Computed values

| Crystal | Symmetry | Case | Method | Result | expt. |
|---|---|---|---|---|---|
| La2MoN2O2 | P-6m2 | at 2.5 GPa | DFT (PBE) | cell length a 3.503 Å; lattice constant c 9.951 Å; mass per unit volume 6.813 g/cc; mean nearest-neighbour distance 2.225 Å | - |
| vacancy-ordered double perovskite Rb2TeCl6 | Fm-3m | - | DFT (PBEsol) | calculated E_gap 2.44 eV | optical gap = 2.38 eV (300 K, diffuse reflectance) |
| ordered Hf0.75Zr0.25O2 | P-42m, no. 111 | (001) in-plane biaxial strain of -2.25% | PET-OMAD-S (machine-learned potential) | mean atomic volume 10.5 Å^3/atom | - |
| HfMn6Sn4Ge2 | P6/mmm, no. 191 | - | DFT (PBE) | average DOS within approximately ±0.4 eV of the Fermi level 0.534 states/eV per atom; electron spin polarization in an energy window around EF -3.81 %; max. atomic spin moment ms 2.154 μB | - |
| ordered InSe0.5S0.5 | Pnma, no. 62 | - | r2SCAN+D3(BJ) | me* 0.15 mₑ | - |
| ordered Hf0.5Zr0.5N | C2/m, no. 12 | +3% uniaxial deformation along [100], cell otherwise fixed | DFT (PBE) | average DOS within approximately ±0.4 eV of the Fermi level 0.328 states/eV per atom; strain energy per atom 13.41 meV/atom; applied uniaxial stress (σ > 0 for tension) 11.95 GPa | - |
| Sc6InSnC2 | Fm-3m | +2% uniaxial strain along [110] | MACE-MPA-0 (machine-learned potential) | strain energy per atom 4.457 meV/atom; applied uniaxial stress (σ > 0 for tension) 3.774 GPa | - |
| AlNbO2 | R-3m | - | SevenNet-l3i5 (machine-learned potential) | lowest zone-center optical phonon frequency (negative if imaginary) -310.6 cm⁻¹ | - |
| chromium sulfide bromide | Pmmn, no. 59 | [001] axis strained uniaxially by -1.6% | rSCAN | net magnetization 1.00 μ_B/atom | unstrained CrSBr (orthorhombic layered van der Waals, Pmmn): saturation moment per atom = 0.9167 μB (single crystal, in a saturating field, magnetization) |
| NbMo2CrN4 | P2/m, no. 10 | (100) in-plane biaxial strain of -1.5% | AM05 | average DOS within approximately ±0.2 eV of the Fermi level 0.545 states/eV per atom; max. atomic spin moment ms 0.000 μB | - |
| RhNiCu | I4mm, no. 107 | (001) in-plane biaxial strain of +1% | rSCAN | net magnetization 0.53 μ_B/atom | - |
| hafnium oxide | P42/mnm, no. 136 | lattice parameters set to TiO2 values | DFT-LDA | mean nearest-neighbour distance 1.930 Å; ⟨dNN⟩ (Hf site, 6-fold coordination) 1.943 Å | - |
| MgFeSn2H6 | Amm2, no. 38 | - | rev-vdW-DF2 | mass per unit volume 4.735 g/cc; mean nearest-neighbour distance 1.693 Å; cell length a 5.228 Å; length of lattice vector b 3.237 Å; lattice constant c 13.41 Å; ⟨dNN⟩ (Fe site, 4-fold coordination) 1.649 Å | - |
| cesium thallium trichloride | Fm-3m, no. 225 | [110] axis strained uniaxially by +1% | rSCAN | mean atomic volume 34.7 Å^3/atom | - |
| Nb7MoN8 | Pmm2, no. 25 | - | DFT (PBEsol) | mean atomic volume 10.3 Å^3/atom | - |
| Cs2HgTe | Fm-3m, no. 225 | - | r2SCAN meta-GGA | GH 6.79 GPa; polycrystalline Young's modulus (Hill) 17.40 GPa; C11 18.25 GPa; C12 10.77 GPa; C44 10.11 GPa | - |